Benchmark for orthorhombic ErCrO3

Static dielectric constant. Calculations give 15.4 with r²SCAN+U and HSE06. In the lab it is 23 (polycrystal, impedance spectroscopy).

Volume. Calculations give 11.23 Å³/atom with MACE-MPA-0 (machine-learned potential), 10.73 Å³/atom with r²SCAN+U, 10.69 Å³/atom with r2SCAN, 11.1 Å³/atom with rigid-ion Morse (force field), 10.61 Å³/atom with PBEsol, 10.64 Å³/atom with r²SCAN+U+rVV10 and 10.91 Å³/atom with PBE. In the lab it is 10.83 Å³/atom (diffraction).

Band gap. Calculations give 1.57 eV with SCAN+rVV10 and 0.00 eV with PBEsol. Measurements give 3.28 eV (powder, UV-Vis diffuse reflectance).